Calculated properties

As measured, Hg2SO4 (P2/c) has a volume of 16.59 Å³/atom (295 K, diffraction). With PET-OMat-S+D3(BJ) (machine-learned potential), we obtain for Hg2SO4 (P2/c) an atomic volume of 17.4 Å^3/atom. Calculations on Li2SbPO6 (R-3) with PBEsol (remark: without LO-TO splitting) yield a maximum zone-center phonon frequency (no LO-TO splitting) of 818 cm-1. Calculations on Zn2Mg2S3Se (Amm2) ((100) plane strained biaxially by +1%) with PET-OMat-S+D3(BJ) (machine-learned potential) yield a strain energy of 1.575 meV per atom and a mean in-plane stress σ_∥ (positive = tensile) of 1.151 GPa. Calculations on CuPt-ordered InGaAs2 (R3m) (-1.5% biaxial strain in the (0001) plane, other dimensions held) with PET-OMAD-S (machine-learned potential) yield a lowest q = 0 optical phonon frequency ν_opt (minus sign if imaginary) of 39.24 cm-1. With SevenNet-l3i5 (machine-learned potential), we obtain for SrCdO2 (R-3m) a lowest q = 0 optical phonon frequency ν_opt (minus sign if imaginary) of 89.72 cm-1. With r²SCAN+SOC, we obtain for TaP (P-6m2) (same cell size and shape as MoP) a density of states at the Fermi energy of 0.149 states/eV per atom. With rev-vdW-DF2, we obtain for Al2PbTe4 (I422) a C13 of 17.52 GPa, a C33 of 73.18 GPa, a C44 of 16.16 GPa, a ν_H of 0.302, a longitudinal sound velocity v_l (polycrystalline) of 2.934 km s⁻¹ and a transverse wave speed c_T in a polycrystalline solid of 1.563 km s⁻¹. Calculations on a sheet of Sb2SeTe2 (+0.75% biaxial strain in its plane) with PBEsol yield a calculated energy band gap of 0.73 eV. Calculations on AsTaF8 (Cmmm) (at p = 1.5 GPa) with optB88-vdW (remark: doubtful) yield a hole eff. mass (directional harmonic avg.) of 2.360 m0. Calculations on In3NPAs (Cm) with MACE-MPA-0 (machine-learned potential) yield a Debye temperature from elastic constants of 248.3 K. Calculations on rutile TiO2 (under uniaxial strain of -0.75% in the [001] direction) with GFN1-xTB (tight binding) yield a strain energy of 0.420 meV per atom and a uniaxial stress (+ tensile, − compressive) of -1.924 GPa. With PBEsol, we obtain for Au3Eu (Fm-3m) a formation energy per atom of -0.53 eV atom⁻¹. With PBE, we obtain for Al4Cu11Ag (P-4m2) a unit-cell edge length a of 3.689 angstrom, a length of lattice vector c of 15.28 angstrom, a mass density of 7.302 g/cm³, a mean nearest-neighbour distance of 2.609 angstrom, a shortest Ag–neighbor distance in the first coordination shell of 2.609 angstrom and a largest Ag–ligand distance in the first coordination shell of 2.755 angstrom. With PW91, we obtain for TaSiC2 (P6_3mc) a density of states at the Fermi energy of 0.371 states/eV per atom. Calculations on Ag5In3O4 (Cm) with HSE06 (remark: doubtful: the step to a band edge, which was taken from another method's bands, may not hold here) yield a calculated energy band gap of 0.45 eV. Calculations on SnGe7SSe7 (Pm) (-0.75% uniaxial strain along [001]) with rVV10 yield a unit-cell edge length a of 4.531 angstrom, a b lattice parameter of 3.953 angstrom, a length of lattice vector c of 22.42 angstrom, a mass density of 5.011 g/cm³, a mean nearest-neighbour distance of 2.605 angstrom and a shortest Se–neighbor distance in the first coordination shell of 2.600 angstrom.